trigonal ordered Si₀.₅Ge₀.₂₅Sn₀.₂₅(112̄0) surface in P3m1, film thickness: 4.1 Å, termination: H by DFT-r2SCAN -> electron affinity 2.86 eV
BaHfTe3 in Pnma, (100) surface, 12.0 Å film by DFT-PBEsol -> electron affinity 4.50 eV
orthorhombic ordered Cd₀.₅Hg₀.₅Te(110) surface in Pmc2₁, 8.0-Å-thick slab by DFT-HSE06 -> electron affinity 3.89 eV
trigonal ordered Sc₀.₅Al₀.₅N(112̄0) surface in P3m1, 5.0-Å-thick slab by DFT-PBE -> electron affinity 2.24 eV
cubic InN(110) surface in F4̄3m, 10.6-Å-thick slab by DFT-PBE -> electron affinity 4.78 eV [expt.: InN (P63mc): electron affinity 5.8 eV]
In4AlP3As2 in R3m, (11-20) surface, 6.2 Å film by DFT-PBE -> electron affinity 4.53 eV
Al5P4As in R3m, (11-20) surface, 7.9 Å film by PBEsol+D3(BJ) -> electron affinity 4.41 eV
tetragonal zircon BiVO₄(110) surface, 10.3-Å-thick slab by DFT-PBEsol -> electron affinity 5.19 eV
trigonal Pd₃P₂S₈ in P3̄m1, 2D form, 2L by HSE06@PBE -> electron affinity 4.47 eV
wurtzite CdTe(101̄0) surface, 16.2-Å-thick slab by DFT-PBE -> electron affinity 4.21 eV [expt.: CdTe (F-43m): electron affinity 4.4 eV (approximate value)]
rhombohedral ordered Sn₀.₂₅Si₀.₇₅(112̄0) surface in R3m, film thickness: 4.1 Å, termination: H by DFT-PBE -> electron affinity 3.07 eV
wurtzite AlN in P63mc, (11-20) surface, 9.4 Å film by DFT-PBEsol -> electron affinity 2.95 eV [expt.: AlN (P63mc): electron affinity 1.9 eV]
WTe₂, 2D form by DFT-PBEsol -> electron affinity 3.54 eV
Mo3WS4Te4, sheet by DFT-r2SCAN (remark: doubtful) -> electron affinity 4.88 eV
alpha-GeS, 2D form, 3L by rev-vdW-DF2 -> electron affinity 3.78 eV [expt.: GeS (Pnma): electron affinity 4.11 eV (photoemission ionisation energy minus band gap)]
ordered CrI₀.₅Cl₂.₅, 2D form by revPBE (remark: doubtful) -> electron affinity 4.93 eV
zinc-blende GaN in F-43m, (110) surface, 8.0 Å film by PBE0@PBE -> electron affinity 3.52 eV [expt.: GaN (wurtzite, P63mc): electron affinity 4.1 eV (298 K)]
orthorhombic BaCl2 in Pnma, (010) surface, 9.3 Å film by rSCAN -> electron affinity 1.30 eV
alpha-quartz BeF₂(0001) surface in P3₁21, 5.3-Å-thick slab by DFT (LDA) -> electron affinity 2.13 eV
orthorhombic ordered Ga₀.₅Al₀.₅As(110) surface in Pmn2₁, 10.8-Å-thick slab by DFT-PBEsol -> electron affinity 4.00 eV
trigonal Al₂NP(112̄0) surface in P3m1, 5.2-Å-thick slab by r2SCAN+rVV10 -> electron affinity 3.75 eV
monoclinic ordered Hf₀.₅Zr₀.₅S₁.₅Se₀.₅ in Pm, 2D form, 2L by PBE+D3(BJ) -> electron affinity 5.25 eV
rhombohedral Sb₂Te₃ in R3̄m, 2D form, 2L by DFT (LDA) -> electron affinity 4.50 eV
InGaAlAs₃, thin (101̄0)-oriented layer, ca. 7 Å thick, in the ordered crystal's own setting by PBEsol+D3(BJ) -> electron affinity 4.05 eV
hexagonal Ba₃NBi(101̄0) surface in P6₃/mmc, 6.7-Å-thick slab by AM05 -> electron affinity 1.60 eV
trigonal Li₂HfN₂(101̄1) surface in P3̄m1, 10.0-Å-thick slab by DFT-PBE -> electron affinity 2.25 eV
t-HfO₂(100) surface, 7.1-Å-thick slab by HSE06@PBE -> electron affinity 1.48 eV [expt.: HfO2 (phase not stated): electron affinity 2.7 eV]
rhombohedral ordered AlP₀.₇₅As₀.₂₅(112̄0) surface in R3m, 3.9-Å-thick slab by DFT-PBEsol -> electron affinity 3.84 eV
GaAlNP in P3m1, (11-20) surface, 8.6 Å film by revPBE -> electron affinity 3.45 eV
orthorhombic ordered In₀.₄Ga₀.₆Sb(100) surface in Imm2, 4.4-Å-thick slab by DFT-r2SCAN -> electron affinity 3.81 eV
ordered AsSbBr₁.₅Cl₁.₅I₃, 2D form by DFT-r2SCAN (remark: doubtful) -> electron affinity 3.87 eV
MoO₃-II in P2₁/m, 2D form, number of layers: 1 by DFT (LDA) -> electron affinity 7.15 eV [expt.: MoO3 (Pnma): electron affinity 6.4 eV]